antifluorite K₂Te, +1% axial strain in the [001] direction by DFT (PBEsol) → volume 44.0 Å³/atom; vs lab value: unstrained K2Te (Fm-3m): volume 46.50 Å³/atom (diffraction)
hexagonal TeZn (space group P6₃mc, hexagonal), at 6 GPa by HSE06@PBE → computed band gap 2.53 eV; vs lab value: TeZn (P63mc): band gap 2.3 eV (nanostructure, micro-photoluminescence of single nanowires at room temperature)
defect chalcopyrite CdGa2S4 (space group I-4), at 6 GPa by DFT (PBEsol) → elastic constant C13 62.82 GPa, elastic constant C33 87.79 GPa, elastic constant C44 42.05 GPa, Poisson's ratio (Hill average) 0.331, longitudinal speed of sound in a polycrystal 4.744 km/s, transverse speed of sound in a polycrystal 2.385 km/s
ordered PbTe₀.₅Se₀.₅ (space group P4/mmm, tetragonal) by DFT (PBEsol) → volume 31.0 Å³/atom
MgZnSe2 (space group P3m1) by DFT (PBEsol) → mean electron effective mass 0.13 m_e
LaPb₂Sn (space group P4/mmm, tetragonal) by DFT (r2SCAN) → volume 29.4 Å³/atom
ordered InSb₀.₇₅P₀.₂₅ (space group P4̄3m, cubic) by hybrid DFT (HSE06) (remark: doubtful: it includes the strain energy of another functional's geometry) → energy of mixing from InP and InSb in the F-43m structure 35.94 meV/atom
rock salt ClRb (space group Fm3̄m, cubic) by DFT (PBEsol) → shear modulus (Hill average) 8.41 GPa, Young's modulus (Hill average) 21.59 GPa, elastic constant C11 39.27 GPa, elastic constant C12 5.39 GPa, elastic constant C44 5.04 GPa, Poisson's ratio (Hill average) 0.284; vs lab value: shear modulus 7.5 GPa (cubic, 293 K, polycrystalline average calculated from single-crystal elastic data), Young's modulus 19 GPa (polycrystal, 298 K), C11 37.4 GPa (single crystal, 295.75 K, Brillouin scattering), C12 6.2 GPa (single crystal, 300 K), C44 4.6 GPa (rocksalt), Poisson's ratio 0.295 (rock salt, 298 K, Hill average of single-crystal elastic constants, ultrasonic pulse)